At the r2SCAN meta-GGA level, the (110) surface of ZrCu2Si2 [I4/mmm] shows a WF of 4.56 eV. According to a hydrogen-like model (on r²SCAN+rVV10's band mass), Li incorporated on the Be sublattice (Li_{Be}) in Be5Sb2Te4 [I4_1/amd] (remark: a hydrogen-like estimate) has an energy of the defect's acceptor level (E_VBM = 0) of 0.14 eV and an ionization energy of the deepest defect level, measured from the nearer band edge of 0.14 eV. According to DFT (PBEsol), Ni2GaSi [P21/m] has a magnetization M of 0.00 μB/atom. According to r²SCAN+rVV10, ZnInGa2AsS4 [P1] has an average volume per atom of 22.5 Å³/atom. At the RPA, on RPBE's structures level, a (111) slab of NiPtCuIn [Pmmm] (sites: 2) shows a RPA adsorption energy of CO of -1.24 eV. At the HSE06 with spin-orbit coupling where it matters, averaged at 300 K, over all directions level, TlSe-type TlInS2 [I4/mcm] shows a direction-averaged hole mass from HSE06 of 0.63 m₀. According to HSE06 hybrid DFT, Mg3CdTe4 [P-43m] has a computed minimum direct energy gap of 2.75 eV and a computed electronic band gap Eg with SOC included of 2.47 eV. When Mg3CdTe4 (alloy, F-43m) is measured, the band gap is 2.8 eV (film). According to r2SCAN meta-GGA, GaSi22O44(AsO4) [C2] has a magnetization M of 0.00 μB/atom. At the r2SCAN meta-GGA level, Sr2ZrTiN4 [P4/nmm] shows an average volume per atom of 15.7 Å³/atom. At the r2SCAN meta-GGA level, AgVF6 [P2_1/c] shows a mass density of 3.93 g cm⁻³ and a crystal binding energy relative to isolated atoms of 4.15 eV per atom. At the r²SCAN+rVV10 level, Cs2C2O4 [Pbam] shows a mass density of 4.06 g cm⁻³ and a crystal binding energy relative to isolated atoms of 5.26 eV per atom. According to r2SCAN meta-GGA, BaSiC3 [R-3m] has an average volume per atom of 16.3 Å³/atom. According to HSE06 hybrid DFT, KTeOF5 [P1] has a computed bandgap energy of 4.84 eV. At the r2SCAN meta-GGA level, Ta [P6/mmm] shows a formation energy per atom of 0.11 eV per atom. According to r2SCAN meta-GGA, Co5Si3 [P6_3/mcm] has an average volume per atom of 10.9 Å³/atom. At the r2SCAN meta-GGA level, K2Zn13S14 [P-4m2] shows a G of 32 GPa and an elastic modulus of 81 GPa. At the r2SCAN meta-GGA level, V3Fe [Fm-3m] shows a G of 68 GPa and an elastic modulus of 175 GPa. At the r2SCAN meta-GGA level, the (100) surface of Ti3NbC4 [Pm-3m] (slab: large) shows a r²SCAN adsorption energy of H of -0.38 eV. At the r2SCAN meta-GGA level, a neutral N-site vacancy (V_{N}) in Be4ThN4 [P4/nbm] (at the N-rich extreme) shows a formation enthalpy of 4.94 eV. At the r²SCAN+rVV10 level, SnSiO2F4 [P-1] shows a formation energy per atom of -2.75 eV per atom. At the r2SCAN meta-GGA level, Ca3B2N4 [Pm-3m] shows a G of 45 GPa and an elastic modulus of 116 GPa. According to HSE06 hybrid DFT, OsTeSe [P2_13] has a computed minimum direct energy gap of 0.78 eV. At the r²SCAN+rVV10 level, PbTe23S12O84 [P1] shows a formation energy per atom of -1.26 eV per atom. At the r²SCAN+rVV10 level, a (010) slab of Ba2Pt [Pnma] shows a WF of 2.37 eV.